DFT results

Compound & Symmetry & Functional & Result & lab value \\
\hline
Co2Rh & I4/mmm & r2SCAN meta-GGA & crystal density 10.00 g/cm^3; formation energy with respect to competing phases 9 meV/atom; E_coh 4.98 eV per atom; density of states at the Fermi level 0.82 per eV per atom & - \\
tetragonal Pt4In & #83 & r²SCAN, with faces that a learned potential relaxed and DFT didn't & 5 nm particle formation energy from slabs optimized with a machine learning potential rather than DFT -0.067 eV per atom & - \\
MgAl2GeP4 & Pc & r2SCAN meta-GGA & enthalpy of formation -0.55 eV per atom & - \\
monoclinic Sr2LaAlO5 & #14 & PBEsol ΔSCF, scaled to measurement & estimated energy of the first Ce³⁺ 4f–5d absorption band 2.92 eV & - \\
tetragonal Cu10Mn2Sb4S13 & #121 & HSE06 hybrid DFT & largest atomic magnetic moment 4.27 μ_B; spontaneous magnetization 0.00 T; min(E_non-FM) − E_FM -20 meV per magnetic atom & - \\
orthorhombic CdGa2SiP4 & #31 & r²SCAN+rVV10 & cell volume per atom 20.6 Å^3/atom & - \\
monoclinic LiSr3AlSb2Se2 (001) surface & #14 & r²SCAN+rVV10 & γ_surf 0.63 J m-2 & - \\
rhombohedral LiBaLaTeO6 & #146 & r2SCAN meta-GGA & cell volume per atom 13.1 Å^3/atom & - \\
hexagonal NaNbS2 & #194 & r2SCAN meta-GGA & cell volume per atom 17.8 Å^3/atom & volume = 17.81 Å³/atom (diffraction) \\
tetragonal Ba4Sr8Ca4LaAsS16 & #87 & r²SCAN+rVV10 & theoretical band gap 1.16 eV & - \\
trigonal SrMg2As2 & #164 & HSE06 with spin-orbit coupling where it matters, averaged at 300 K, over all directions & HSE06 mean hole effective mass m_h* 0.59 m₀ & - \\
orthorhombic Ta4V3WSi16 (311) surface & #16 & r2SCAN meta-GGA & γ_surf 1.86 J m-2 & - \\